Simulation summary

GW (G0W0 from PBE) gives zinc-blende ZnSe in F-43m, No. 216 a theoretical band gap of 2.36 eV. As measured, ZnSe (F-43m) has a band gap of 2.6 eV (0 K).

HSE06@PBE predicts that monoclinic BiGaO<sub>3</sub> in C2/m, No. 12 (+1.6% uniaxial deformation along [001], cell otherwise fixed) has a theoretical band gap of 2.63 eV.

PBEsol predicts that monoclinic TaVO<sub>5</sub> in P2<sub>1</sub>/m, No. 11 (under biaxial strain of -1.2% in the (001) plane) has a longest distance from V to its first shell of neighbours of 2.015 Å and a strain normal to the (001) plane of 0.981 %.

PBE predicts that trigonal Ga<sub>2</sub>PAs in P3m1, No. 156 (remark: doubtful) has a static permittivity of 14.3.

PBE+D3(BJ) gives TaMoS2Se2 in P-6m2 (+1.2% biaxial strain in the (0001) plane) a volume of 19.6 Å³ per atom.

PBE gives trigonal Ni<sub>5</sub>Te<sub>8</sub> in P-3m1, No. 164 (under biaxial strain of +0.8% in the (11-20) plane) a lattice constant a of 7.883 Å, a lattice constant c of 5.381 Å, a density of 7.589 g/cm³, a mean distance to the nearest neighbour of 2.616 Å, a shortest distance from Te to its first shell of neighbours of 2.609 Å and a longest distance from Te to its first shell of neighbours of 2.673 Å.

rSCAN gives monoclinic GeSiS<sub>2</sub>Se<sub>2</sub> in C2, No. 5 (C2 ordered phase, 50% dissimilar pairs) (remark: doubtful: it includes the strain energy of another functional's geometry) an energy relative to the C2 order with 67% unlike pairs of 1.808 meV/atom.

MACE-MPA-0 (machine-learned potential) gives orthorhombic Be<sub>3</sub>CoO<sub>4</sub> in Amm2, No. 38 (remark: not the ground state) a lowest optical phonon at the zone centre (negative if imaginary) of 80.38 cm⁻¹.

PBEsol predicts that L11 NiCu has a mean Fermi velocity of 3.514 10⁵ m/s and a largest spin moment on one atom of 0.206 μB.

PBE gives Ba2CoMoO6 in #225 a density of states within about 0.2 eV of the Fermi level of 0.466 states/eV per atom, a spin polarisation near the Fermi level of -99.97 % and a largest spin moment on one atom of 2.587 μB. When it is measured, the ordered moment is 2 μB (for Co, 4 K, neutron diffraction).

r2SCAN+rVV10 predicts that WNbP2Br2 in P-6m2 ((0001) in-plane biaxial strain of +0.8%) has a density of states within about 0.2 eV of the Fermi level of 0.694 states/eV per atom.

r2SCAN+rVV10 gives α-GeSe in Pnma (+0.75% uniaxial strain along [001]) a mean electron mass of 0.25 electron masses.

PBE predicts that K2TaNbO6 in Pmm2 (+2.4% shear strain between [001] and [100]) (remark: doubtful: the cells may differ in a second way, such as a distortion that only some of them made, so their differences needn't come from the stated change) has a mean distance to the nearest neighbour of 2.106 Å, a shortest distance from Nb to its first shell of neighbours of 1.860 Å and a longest distance from Nb to its first shell of neighbours of 2.250 Å.

PBE predicts that SrLa2P2Cl2 in Cc (+0.5% biaxial strain in the (001) plane) has a volume of 27.4 Å³ per atom.

PBE predicts that tetragonal TaNb in P4/nmm, No. 129 has a density of states within about 0.2 eV of the Fermi level of 1.479 states/eV per atom.

r2SCAN gives AgMn3F10 in Fddd a largest spin moment on one atom of 3.850 μB.

PBE+U predicts that tetragonal Rb<sub>3</sub>Fe<sub>2</sub>F<sub>7</sub> in I4/mmm, No. 139 has a net moment of 0.00 μB per atom.

PBE predicts that an ultrathin sheet of VS<sub>2</sub> has a lowest optical phonon at the zone centre (negative if imaginary) of 227.3 cm⁻¹.

PBEsol gives orthorhombic Sc<sub>2</sub>NbO<sub>5</sub> in Cmc2<sub>1</sub>, No. 36 a density of states within about 0.4 eV of the Fermi level of 0.362 states/eV per atom.

PBE gives rhombohedral AlB<sub>3</sub>N<sub>4</sub> in R3m, No. 160 (3 GPa) a change in volume of -0.990 %.

LDA gives monoclinic GaAl<sub>3</sub>As<sub>3</sub>Sb in Cm, No. 8 (shear strain of +1.5% between the [001] and [010] directions) (remark: doubtful) a mean electron mass of 0.28 electron masses.

PBEsol predicts that Ga2AlN3 in Cm has a volume of 11.1 Å³ per atom.

PBEsol predicts that rhombohedral MgO in R-3m, No. 166 (under biaxial strain of +0.5% in the (0001) plane) has an energy relative to the unstrained cell of 0.481 meV/atom and a mean in-plane stress, positive in tension of 1.968 GPa.

LDA gives Ga3P2Sb in P3m1 a volume of 22.2 Å³ per atom.